Simulation summary

trigonal Bi2MgI2 (bismuth magnesium iodide) [P-3m1, no. 164] | r2SCAN+rVV10 | calculated direct band gap: 0.86 eV
LiInSe2 [R-3m] | r2SCAN+rVV10 with independent particles and r2SCAN+rVV10's gap | ε∞ (IPA): 7.89 | spread in the absorption edge across light polarizations: 0.06 eV
tetragonal NaBrF4 [I4/mcm, no. 140] | r2SCAN+rVV10 | mean atomic volume: 13.8 Å³/atom
ErNb4C5 [I4/m] | a learned potential, on a structure that the potential relaxed and DFT didn't | MLIP-relaxed volume (no DFT relaxation): 11.64 Å³/atom | MLFF formation energy E_form of the MLFF-optimised structure without DFT re-optimisation: -0.652 eV per atom | machine-learned force field energy above the hull of competing phases (MLFF-optimised geometry, not optimised by DFT): 4 meV per atom
orthorhombic LaI5 (lanthanum iodide) [P21212, no. 18] | r2SCAN+rVV10, averaged at 300 K | direction-averaged hole mass: 0.89 mₑ
NaAlSi2S6 [P32] | DFT (r2SCAN) | E_f: -1.01 eV per atom
KSrSb [Pnma] | r2SCAN+rVV10 | net magnetic moment μ: 0.00 μB per atom
trigonal intermetallic MgMn2Bi2 [P-3m1, no. 164] | DFT (r2SCAN) | crystal density: 7.05 g/cc | formation energy with respect to competing phases: 84 meV per atom | cohesive energy: 2.59 eV per atom
trigonal InGe4SeBr2 [P-3m1, no. 164] | r2SCAN+rVV10 | net magnetic moment μ: 0.00 μB per atom
ZrNF [P21/c] | r2SCAN+rVV10 | mean atomic volume: 12.6 Å³/atom
Tl3NbO4 [P-3] | r2SCAN+rVV10 | E_f: -1.70 eV per atom
half-Heusler LiCdAs [F-43m] | DFT (r2SCAN) | mean atomic volume: 20.6 Å³/atom
trigonal Sr2NI [P-3m1, no. 164] | r2SCAN+rVV10 | mean atomic volume: 26.5 Å³/atom; vs experimental value: Sr2NI (R-3m): volume = 26.69 Å³/atom (150 K, diffraction)
tetragonal SrCoSi (strontium cobalt silicide) [P4/nmm, no. 129] | DFT (r2SCAN) | phonon-limited resistivity at room temperature along the most conductive direction (r2SCAN): 15.28 μΩ·cm | ρ_max/ρ_min over crystal directions in r2SCAN: 1.31 | phonon-limited resistivity at 77 K from the Ziman formula (r2SCAN): 2.50 μΩ·cm | temperature coefficient of the phonon-limited resistivity at room temperature in r2SCAN: 0.38 % per K | τ_Drude (300 K, r2SCAN): 25.0 fs | r2SCAN plasma frequency: 3.29 eV
NaCu4S4 [P-3m1] | r2SCAN+rVV10 | crystal density: 4.54 g/cc | formation energy with respect to competing phases: 7 meV per atom | cohesive energy: 3.81 eV per atom | electronic density of states at the Fermi level N(EF): 0.24 per eV per atom
Pb2YTaO6 [Fm-3m] | DFT (r2SCAN) | net magnetic moment μ: 0.00 μB per atom
rhombohedral Cs2Pd3PtH2 (cesium palladium platinum hydride) [R-3m, no. 166] | DFT (r2SCAN) | net magnetic moment μ: 0.00 μB per atom
orthorhombic Ag3PS4 [Pmn21, no. 31] | DFT (r2SCAN) | crystal density: 4.67 g/cc | formation energy with respect to competing phases: -21 meV per atom | cohesive energy: 3.24 eV per atom
orthorhombic HgI4 (mercury iodide) [C222, no. 21] | r2SCAN+rVV10 | minimum ħω_p over polarizations: 0.02 eV | planar-surface αs: 60 % | localized surface plasmon resonance quality factor −ε1/ε2 at 633 nm: 0.00 | reflectance R at λ = 633 nm: 37 % | visible light transmittance of a film 10 nm thick: 85 % | ΔR between polarizations at 633 nm: 75 points
AgBSe2 [I-42d] | evGW0 | calculated Eg: 2.80 eV
rhombohedral MgIn2Se4 (magnesium indium selenide) [R-3m, no. 166] | hybrid DFT (HSE06) | calculated direct band gap: 1.29 eV
Na3CrO3F3 [P1] | r2SCAN+rVV10 | net magnetic moment μ: 0.00 μB per atom
PbBiInSe3 [P3m1] | DFT (r2SCAN) | E_f: -0.50 eV per atom
cubic K3VO4 (potassium vanadium oxide) [P213, no. 198], gap: G0W0 | the Bethe-Salpeter equation (on r2SCAN's bands) | S1 exciton binding energy (BSE): 3.016 eV | offset above S1 of the lowest singlet exciton that is not optically dark: 312 meV | ΔEST: 318.7 meV